{"formula": "Al3PAs2", "sg": "P3m1", "case": "at 2 GPa", "xc": "DFT (PBEsol)", "lattice constant a [Å]": 3.934, "lattice constant c [Å]": 9.639, "density [g/cm³]": 3.365, "mean distance to the nearest neighbour [Å]": 2.393, "shortest distance from As to its first shell of neighbours [Å]": 2.422, "longest distance from As to its first shell of neighbours [Å]": 2.438}
{"formula": "La2GeBr2", "case": "free-standing 2D crystal, ε_biax = +0.8% in plane", "xc": "DFT-LDA", "ionization potential [eV]": 4.83}
{"formula": "CoAgAlAs", "sg": "Pm", "case": "(001) biaxial strain, ε = -1.5%", "xc": "DFT (PBE)", "lattice constant a [Å]": 6.529, "lattice constant b [Å]": 2.945, "lattice constant c [Å]": 6.735, "density [g/cm³]": 7.237, "mean distance to the nearest neighbour [Å]": 2.445, "shortest distance from Ag to its first shell of neighbours [Å]": 2.637}
{"formula": "V2GeO2", "case": "free-standing 2D crystal", "xc": "WC", "density of states within about 0.2 eV of the Fermi level [states/eV per atom]": 0.850, "spin polarisation near the Fermi level [%]": 53.51, "largest spin moment on one atom [μB]": 0.638}
{"formula": "Cd4SSeTe2", "sg": "P2/m", "xc": "r²SCAN+rVV10", "density of states within about 0.2 eV of the Fermi level [states/eV per atom]": 0.211}
{"formula": "Ba3ZrTi2O9", "sg": "Pmm2", "case": "at 4 GPa", "xc": "RPBE", "remark": "doubtful", "hole mass (harmonic mean over directions) [m_e]": 1.326}
{"formula": "NiIBr", "sg": "R3m", "xc": "DFT-LDA", "remark": "doubtful: it includes the strain energy of another functional's geometry", "formation energy [eV/atom]": -0.46}
{"formula": "hexagonal close-packed Ni", "measured": "Ni (Fm-3m): ordered moment 0.6 μB (for Ni, reduced to saturation at 0 K)", "xc": "r2SCAN meta-GGA", "density of states within about 0.2 eV of the Fermi level [states/eV per atom]": 1.593, "spin polarisation near the Fermi level [%]": -82.16, "largest spin moment on one atom [μB]": 0.828, "energy relative to the fcc structure [meV/atom]": 46.38}
{"formula": "Janus SnSSe", "sg": "P3m1", "case": "(0001) biaxial strain, ε = +0.5%", "xc": "DFT-LDA", "electron effective mass [m_e]": 0.29}
{"formula": "CdCr2S4 thiospinel", "case": "(001) biaxial strain, ε = +0.75%", "measured": "unstrained CdCr2S4 (cubic spinel, Fd-3m): highest zone-centre phonon 396 cm⁻¹ (single crystal, Raman scattering)", "xc": "DFT (PBE)", "remark": "without LO-TO splitting", "highest zone-center phonon [cm-1]": 364}
{"formula": "Hf2Zr2N3", "sg": "R3m", "case": "(0001) biaxial strain, ε = +1.6%", "xc": "r²SCAN+rVV10", "density of states within about 0.2 eV of the Fermi level [states/eV per atom]": 0.610}
{"formula": "Ta3WC4", "sg": "Pm-3m", "xc": "DFT (PBE)", "volume [Å³/atom]": 10.9}
{"formula": "In2SiGeO7", "sg": "Cm", "case": "uniaxially strained by +1.6% along [001]", "xc": "DFT (PBEsol)", "volume [Å³/atom]": 12.5}
{"formula": "AlN", "sg": "F-43m", "case": "uniaxially strained by +0.75% along [111]", "measured": "unstrained AlN (P63mc): volume 10.43 Å³/atom (diffraction)", "xc": "PET-OMat-S (machine-learned potential)", "volume [Å³/atom]": 10.7}
{"formula": "CuZn7O8", "sg": "Amm2", "xc": "DFT (PBEsol)", "magnetic moment [μB/atom]": 0.06}
{"formula": "Ga2AlAs2Sb", "sg": "Cm", "xc": "PET-MAD-S 1.6 (machine-learned potential)", "volume [Å³/atom]": 24.8}
{"formula": "GeBi4Te7", "sg": "P-3m1", "case": "uniaxially strained by -1.5% along [0001], zero transverse strain", "xc": "rev-vdW-DF2", "mean distance to the nearest neighbour [Å]": 3.071, "shortest distance from Ge to its first shell of neighbours [Å]": 3.010, "longest distance from Ge to its first shell of neighbours [Å]": 3.010}
{"formula": "goethite (HFeO2)", "xc": "WC", "magnetic moment [μB/atom]": 0.00}
{"formula": "rock-salt ScN", "sg": "Fm-3m", "case": "on the lattice of HfN", "measured": "ScN (Fm-3m): highest zone-centre phonon 340.7 cm⁻¹ (film, spectroscopic ellipsometry)", "xc": "DFT (PBE)", "remark": "without LO-TO splitting", "highest zone-center phonon [cm-1]": 262}
{"formula": "K4MgMn3F12", "sg": "Im-3m", "xc": "PBE+U", "largest spin moment on one atom [μB]": 4.670}
{"formula": "CoIrAgCu", "sg": "P3m1", "xc": "MACE-MPA-0 (machine-learned potential)", "remark": "without LO-TO splitting", "highest zone-center phonon [cm-1]": 223}
{"formula": "Ag2Cl3", "sg": "R-3c", "xc": "DFT (PBE)", "formation energy [eV/atom]": -0.41}
{"formula": "Ni6MoSi6", "sg": "P6/mmm", "case": "(0001) biaxial strain, ε = +1.2%", "xc": "MACE-MPA-0 (machine-learned potential)", "lowest optical phonon at the zone centre (negative if imaginary) [cm⁻¹]": -61.23}
{"formula": "SnGeTe2", "sg": "C2/m", "case": "-1.5% biaxial strain in the (100) plane", "xc": "r2SCAN meta-GGA", "energy relative to the unstrained cell [meV/atom]": 2.834, "mean in-plane stress, positive in tension [GPa]": -1.001}